First-principles data

Q: What does r2SCAN give for GaInFeYN4 (space group No. 160)?
A: The magnetic moment is 0.0 μ_B/atom.

Task: estimate the r²SCAN+rVV10 result for BiNi2 (space group No. 63).
Answer: calculated band gap 0.0 eV

Q: What does r2SCAN give for MnVO2 (space group R-3m)?
A: The volume per atom is 10 Å^3/atom.

Task: estimate the r²SCAN+rVV10 result for Ti5As2 (space group P4/mmm).
Answer: ΔEf -0.6 eV per atom

Task: estimate the r2SCAN result for the (001) surface of Ti4BN2 (space group Cmcm).
Answer: E_vac − EF 3.9 eV

Q: What does r2SCAN give for GaSc3O4 (space group No. 14)?
A: The magnetic moment is 0.0 μ_B/atom.

Q: What does r2SCAN give for Ni4Co3 (space group No. 63)?
A: The bulk modulus K is 225 GPa.

Q: What does r²SCANh give for CoSO4 (space group Pnma)?
A: The volume per atom is 11 Å^3/atom.
In experiments on CoSO4 (Pnma), the volume is 11.45 Å³/atom (diffraction).

Task: estimate the r²SCAN+U result for Li9Fe6CrP8O32 (space group No. 6).
Answer: bulk modulus K 97 GPa

Q: What does r²SCAN+rVV10 give for GaInMn3As4 (space group No. 111)?
A: The ρ is 5.23 g/cc, the E_hull (compound itself excluded from the hull) is 119 meV per atom, the cohesive energy Ec is 3.44 eV per atom and the DOS at the Fermi level is 0.07 per eV per atom.

Q: What does r2SCAN give for Hf6Zr2C (space group R-3m)?
A: The ρ is 11.30 g/cc, the E_hull (compound itself excluded from the hull) is 29 meV per atom, the cohesive energy Ec is 6.59 eV per atom and the DOS at the Fermi level is 0.59 per eV per atom.

Task: estimate the r2SCAN result for ZnAl2SnAs4 (space group I-42m).
Answer: ΔEf -0.4 eV per atom

Q: What does r²SCAN+rVV10 give for HfCrO5 (space group No. 62)?
A: The volume per atom is 18 Å^3/atom.

Q: What does r2SCAN give for CuNi2Si2 (space group No. 12)?
A: The magnetic moment is 0.0 μ_B/atom.

Q: What does HSE06 give for PdAs2O6 (space group No. 162)?
A: The magnetic moment is 0.0 μ_B/atom.

Q: What does r2SCAN give for SnV6Sb (space group No. 200)?
A: The shear modulus G is 67 GPa and the Young's modulus E is 178 GPa.

Q: What does r²SCAN+DMFT at 600 K with a fixed double counting give for NiCoGe (space group No. 62) (double counting: fixed, bands: r2scan, kelvin: 600)?
A: The magnetic-ion share of the DMFT DOS at the gap edge where that share is smaller (0 if gapless or if a wide band sets the gap) is 0.00 %.

Q: What does r2SCAN give for TaCuBa2Te5 (space group No. 6)?
A: The magnetic moment is 0.0 μ_B/atom.

Task: estimate the r²SCAN with spin-orbit coupling, self-consistent result for Fe9Hf2Th (space group No. 166).
Answer: MAE per unit volume K in r2SCAN with self-consistent spin-orbit coupling 2.53 MJ/m³ and self-consistent r2SCAN magnetic anisotropy energy per magnetic atom 0.311 meV

Q: What does r²SCAN+DMFT at 600 K with a fixed double counting give for Ni2La3B2N3 (space group No. 139)?
A: The magnetic-ion share of the DMFT DOS at the gap edge where that share is smaller (0 if gapless or if a wide band sets the gap) is 0.00 %.

Q: What does r2SCAN give for Ba3CaGeN4 (space group P21/c)?
A: The ΔEf is -0.8 eV per atom.

Q: What does r²SCAN+U give for HfFeNiO5 (space group No. 2)?
A: The volume per atom is 10 Å^3/atom.

Task: estimate the r²SCAN+rVV10 result for AlGaMnS4 (space group No. 156) (remark: with a gain too small to trust).
Answer: magnitude of the spin-spiral wave vector q 653 ° per nm, spin-spiral period 6 Å and canting angle from collinear alignment of the spin spiral's closest spins that rotate relative to each other 60 degrees

Task: estimate the r2SCAN result for Ru3O4 (space group No. 12).
Answer: ρ 8.07 g/cc, E_hull (compound itself excluded from the hull) 324 meV per atom and cohesive energy Ec 5.02 eV per atom

Q: What does r²SCAN+rVV10 give for BaCuScTe3 (space group Cmcm)?
A: The ΔEf is -1.4 eV per atom.

Task: estimate the r²SCAN+rVV10 result for VNb2Se8S (space group No. 11).
Answer: ρ 5.92 g/cc, cohesive energy Ec 4.35 eV per atom and DOS at the Fermi level 0.16 per eV per atom

Task: estimate the r2SCAN result for HfYGe2N5 (space group No. 11).
Answer: ρ 6.80 g/cc, E_hull (compound itself excluded from the hull) 88 meV per atom and cohesive energy Ec 5.61 eV per atom

Task: estimate the r2SCAN result for PbNaCs4NS3 (space group No. 2).
Answer: ΔEf -1.0 eV per atom

Q: What does PBEsol+DMFT at 600 K with a fixed double counting give for C14 Laves phase Ru2Lu (double counting: fixed, kelvin: 600)?
A: The magnetic-ion share of the DMFT DOS at the gap edge where that share is smaller (0 if gapless or if a wide band sets the gap) is 0.00 %.

Task: estimate the r2SCAN result for CrScFeYN4 (space group No. 12).
Answer: ρ 5.71 g/cc, cohesive energy Ec 5.67 eV per atom and DOS at the Fermi level 0.171 per eV per atom

Q: What does HSE06 give for beta-MoSi2 (space group P6222)?
A: The calculated band gap is 0.5 eV.

Q: What does HSE06 give for Si3B22C4 (space group No. 1)?
A: The calculated band gap is 3.0 eV.